First-principles data

1. lithium magnesium chloride (Li6MgCl8) (Fm-3m), under biaxial strain of -0.75% in the (110) plane: PET-OMAD-S (machine-learned potential) volume 17 Å³/atom
2. ZnAl2O4 spinel (Fd-3m), under biaxial strain of -2.4% in the (001) plane: SevenNet-0 (machine-learned potential) volume 10 Å³/atom; vs experiment: unstrained ZnAl2O4 (Fd-3m): volume 9.46 Å³/atom (diffraction)
3. strontium zirconium titanium oxide (Sr2ZrTiO6) (P4mm): PBEsol volume 13 Å³/atom
4. cubic LaCoO3 (Pm-3m), at a pressure of 2.5 GPa: r²SCAN (remark: doubtful) net magnetic moment 0.3 μB/atom; vs experiment: LaCoO3 (perovskite, pseudocubic): saturation moment per atom 0.7 μB (10 K, per Co, at 25 kOe in plane; epitaxial film, tensile-strained on SrTiO3/Si(100), SQUID magnetometry)
5. aluminum gallium antimonide (AlGa3Sb4) (P3m1), at a pressure of 6 GPa: PBE lattice constant a 4.236 Å, lattice constant c 13.96 Å, density 5.536 g/cm³, mean distance to the nearest neighbour 2.600 Å, shortest distance from Ga to its first shell of neighbours 2.598 Å, longest distance from Ga to its first shell of neighbours 2.607 Å
6. AlGa3P4 (P-43m), -2.4% biaxial strain in the (001) plane: PBEsol (remark: doubtful) mean electronic relative permittivity 9.948, long-wavelength refractive index (mean over directions) 3.154
7. wurtzite AlAs (P6_3mc): HSE06 calculated band gap 2.4 eV; vs experiment: AlAs (zincblende, F-43m): band gap 2.13 eV (300 K)
8. Ge3Sn (P-4m2): PET-OMAD-S (machine-learned potential) formation energy 0.0 eV/atom